Calculated properties

At the DFT-PBEsol level, LiNaSe2Zn [#156] (remark: without LO-TO splitting) shows a highest zone-center phonon frequency of 386 cm-1. At the SevenNet-0 (machine-learned potential) level, tetragonal RuWO<sub>4</sub> [I4<sub>1</sub>md, no. 109] shows an elastic constant C44 of 56.45 GPa, a Poisson's ratio (Hill average) of 0.384, a longitudinal speed of sound in a polycrystal of 6.079 km/s, a transverse speed of sound in a polycrystal of 2.638 km/s and an elastic Debye temperature of 393.0 K. According to DFT-PBEsol, orthorhombic Ca<sub>2</sub>PdIrIn [Pmmm, no. 47] (remark: doubtful: the average over energy may be far from the value at the Fermi level itself, and can even change the other way) has a density of states within about 0.4 eV of the Fermi level of 0.466 states/eV per atom. According to M11, YAlCO [R-3m] (-2.4% uniaxial strain along [11-20]) has a computed smallest direct gap of 6.974 eV. According to PET-OMat-S+D3(BJ) (machine-learned potential), monoclinic Ba<sub>2</sub>UAg<sub>2</sub>S<sub>5</sub> [C2/m, no. 12] has a bulk modulus of 51 GPa. According to DFT (LDA), monoclinic C<sub>4</sub>H<sub>2</sub>N<sub>2</sub>Se<sub>4</sub> [P2<sub>1</sub>/c, no. 14] (at 4.5 gigapascals) has a density of states within about 0.4 eV of the Fermi level of 0.293 states/eV per atom. According to DFT-PBEsol, Sc2Se2Te [Immm] has a volume of 25.8 Å³/atom. At the GFN1-xTB (tight binding) level, orthorhombic SnSi<sub>4</sub>C<sub>3</sub>Ge<sub>2</sub> [Imm2, no. 44] ((100) in-plane biaxial strain of +1%) shows a volume of 16.6 Å³/atom. According to DFT-PBEsol, orthorhombic V<sub>2</sub>MoO<sub>8</sub> [Cmm2, no. 35] has a volume of 12.8 Å³/atom. Measurements on it find a volume of 13.18 Å³/atom (diffraction). At the DFT-PBEsol level, monoclinic BiO<sub>2</sub> [C2/c, no. 15] shows a mean electron effective mass of 0.61 m_e. According to r2SCAN-L, trigonal NiAg<sub>2</sub>CuAl<sub>4</sub> [P3m1, no. 156] has a volume of 15.1 Å³/atom. According to DFT-PBEsol, rhombohedral Fe<sub>3</sub>Ni<sub>5</sub> [R-3m, no. 166] (at 5 gigapascals) has a density of states within about 0.2 eV of the Fermi level of 0.897 states/eV per atom, a spin polarisation near the Fermi level of -41.65 % and a largest spin moment on one atom of 2.414 μB.